SiO(SO3) [P21/c, no. 14]
functional: r2SCAN+rVV10
volume: 13.5 Å^3/atom

ZnGa2GeN4 [Pmn21]
functional: r2SCAN+rVV10
calculated band-gap energy: 2.33 eV
measured: ZnGa2GeN4 (alloy, P63mc): band gap 3.02 eV